Simulation summary

Calculations on damiaoite (PtIn2) with r²SCAN yield a cell volume per atom of 21.9 Å3/atom. As measured, it has a volume of 21.37 Å³/atom (diffraction).

Calculations on RhTeCl (C2/m, no. 12) with r2SCAN+rVV10 yield a cell volume per atom of 23.3 Å3/atom.

Calculations on GeS (Imm2, no. 44) with r2SCAN+rVV10 yield a cell volume per atom of 23.9 Å3/atom. When GeS (Pnma) is measured, the volume is 20.54 Å³/atom (diffraction).

Calculations on CaTaSbO6 (P-31c) with r²SCAN yield a cell volume per atom of 13.4 Å3/atom.